monoclinic Sn₄S₅Te₃ [#8] / r²SCAN (remark: doubtful: it includes the strain energy of another functional's geometry) / formation energy: -0.31 eV per atom
cubic HfRuCoNi [#216] / GGA-PBEsol / volume: 13.7 Å³ per atom
Fe2CoNi [P4/mmm], +0.5% biaxial strain in the (100) plane / GGA-PBEsol / net magnetic moment: 1.93 μB per atom
cubic MgS [#216], uniaxial [111] strain of -0.75% / SevenNet-0+D3(BJ) (machine-learned potential) (remark: without LO-TO splitting) / highest zone-center phonon frequency: 312 cm⁻¹ [measured: unstrained MgS (Fm-3m): highest zone-centre phonon 240 cm⁻¹ (infrared spectroscopy)]
hexagonal CeYCo₆B₄ [#191], under biaxial strain of +3% in the (0001) plane / GGA-PBEsol (remark: doubtful) / energy relative to the unstrained cell: 19.48 meV/atom
hexagonal GaAs [#194] / GGA-PBEsol / bulk modulus: 78 GPa [measured: GaAs (zincblende, F-43m): bulk modulus 75.5 GPa (300 K)]
cubic HfNiSi [#216], under biaxial strain of -0.75% in the (001) plane / GGA-PBE (remark: doubtful) / static dielectric constant: 24.2
anosovite-type Ta₃N₅, under biaxial strain of +0.8% in the (001) plane / GGA-PBE / energy relative to the unstrained cell: 2.407 meV/atom / mean in-plane stress, positive in tension: 3.832 GPa
monoclinic Nb₃Si₅C₄Ge₄ [#6] / PET-OMat-S (machine-learned potential) / formation energy: 0.17 eV per atom
trigonal ScGe₂SbTe₅ [#156] / rev-vdW-DF2 / lattice constant a: 4.215 Å / lattice constant c: 17.05 Å / density: 6.013 g/cm³ / mean distance to the nearest neighbour: 2.932 Å / shortest distance from Sb to its first shell of neighbours: 2.976 Å / longest distance from Sb to its first shell of neighbours: 3.260 Å
tetragonal Mo₉PtNiCu [#99] / GGA-PBEsol / formation energy: 0.06 eV per atom
HfP2S6 [Fdd2], +1% biaxial strain in the (001) plane / GGA-PBEsol (remark: doubtful) / mean electron effective mass: 1.63 electron masses
elpasolite (K₂NaAlF₆), under biaxial strain of -0.75% in the (111) plane / GLLB-SC / calculated band gap: 12.82 eV
trigonal MgCdZnO₃ [#156], under biaxial strain of +1% in the (112̄0) plane / r²SCAN / volume: 10.8 Å³ per atom
rock-salt AgCl, under biaxial strain of -1% in the (001) plane / DFT-LDA / volume: 19.1 Å³ per atom [measured: unstrained AgCl (Fm-3m): volume 21.33 Å³/atom (diffraction)]
MnFePtNi [Pmmm] / GGA-PBEsol / net magnetic moment: 1.81 μB per atom
rhombohedral BaCdF₂Cl₂ [#166], at the lattice parameters of BaHgF₂Cl₂ / GGA-PBEsol / mean distance to the nearest neighbour: 2.423 Å
trigonal Al₃NPAs [#156] / SCAN / volume: 17.5 Å³ per atom
rhombohedral CuMgSe₂ [#160], +2% [0001] uniaxial strain, lateral dimensions fixed / GGA-PBEsol / mean distance to the nearest neighbour: 2.435 Å / shortest distance from Cu to its first shell of neighbours: 2.402 Å / longest distance from Cu to its first shell of neighbours: 2.407 Å
monoclinic SnCl₄ [#13], under biaxial strain of +1.6% in the (001) plane / r2SCAN+D3(BJ) / longest distance from Cl to its first shell of neighbours: 2.601 Å / strain normal to the (001) plane: -0.706 %
monoclinic AlIn₃PAs₃ [#6] / GGA-PBE / lattice constant a: 5.990 Å / lattice constant b: 4.246 Å / lattice constant c: 8.486 Å / density: 4.826 g/cm³ / mean distance to the nearest neighbour: 2.536 Å / β of the conventional cell: 90.10 °
PbSnO3 [R32] / MACE-MPA-0 (machine-learned potential) / formation energy: -1.46 eV per atom
tetragonal Li₂MnF₆ [#136], (001)-plane biaxial strain: -2.4%, cell clamped out of plane / RPBE / net magnetic moment: 0.33 μB per atom
orthorhombic InS [Pnnm] / GW (G0W0@PBEsol) / calculated smallest direct gap: 2.176 eV [measured: smallest direct gap 2.58 eV (orthorhombic, single crystal, 10 K, optical absorption)]